Simulation summary

At the DFT (LDA) level, CaFCl (P4/nmm) ((001)-plane biaxial strain: +0.75%) shows a mean atomic volume of 15.9 Å^3/atom. When unstrained CaFCl (P4/nmm) is measured, the volume is 17.23 Å³/atom (diffraction).
At the DFT-PBE level, 2H-CuInO2 (P63/mmc) shows a mean atomic volume of 14.5 Å^3/atom. When CuInO2 (R-3m) is measured, the volume is 13.60 Å³/atom (diffraction).
According to DFT (LDA), Mg2HgS2Se (Cm) has a mean atomic volume of 23.8 Å^3/atom.
At the DFT-PBEsol level, ScInO₃ (P6₃/mmc) ((0001)-plane biaxial strain: -0.5%) shows a mean atomic volume of 12.6 Å^3/atom.
At the DFT-PBEsol level, Nb₂CIn MAX phase shows a mean atomic volume of 15.5 Å^3/atom.
At the PET-OMAD-S (machine-learned potential) level, TaVSe5 (Pm) shows a mean atomic volume of 28.1 Å^3/atom.
According to PET-OMat-S (machine-learned potential), L11 CuNi ((0001)-plane biaxial strain: +1%) has a mean atomic volume of 11.3 Å^3/atom.
According to PBE+D3(BJ), ZnSnSe₂ (P4mm) (at a pressure of 2 GPa) has a mean atomic volume of 23.5 Å^3/atom.
At the DFT-PBE level, Sn₂Pb₂Ti₂Zr (Fmmm) shows a mean atomic volume of 23.3 Å^3/atom.
At the DFT (LDA) level, Pb₂Ca (P6₃/mmc) ((0001)-plane biaxial strain: -2%) shows a mean atomic volume of 28.4 Å^3/atom.
At the PET-OMat-S (machine-learned potential) level, In2S3 (R-3c) (+1.5% biaxial strain in the (11-20) plane) shows a mean atomic volume of 23.3 Å^3/atom. Measurements on unstrained In2S3 (R-3c) find a volume of 21.83 Å³/atom (diffraction).
According to DFT-r2SCAN, TiZr₂HfO₈ (P4̄m2) (at a pressure of 8 GPa) has a mean atomic volume of 10.5 Å^3/atom.
At the PET-OMat-S (machine-learned potential) level, PZO (Amm2) ((001)-plane biaxial strain: -1%) shows a mean atomic volume of 14.8 Å^3/atom. Measurements on unstrained PbZrO3 (Amm2) find a volume of 14.36 Å³/atom (diffraction).
According to PBE+D3(BJ), Zn₂NaKF₆ (Fm3̄m) (at a pressure of 9 GPa) has a mean atomic volume of 12.2 Å^3/atom.
According to PBE+D3, beta-silicon nitride (P63/m symmetry prior to optimization) has a mean atomic volume of 10.5 Å^3/atom. When Si3N4 (P63/m) is measured, the volume is 10.39 Å³/atom (150 K, diffraction).
At the DFT-PBE level, VTa₃Ti₄C₈ (C2/m) (uniaxial strain ∥ [001]: +1.2%) shows a mean atomic volume of 10.6 Å^3/atom.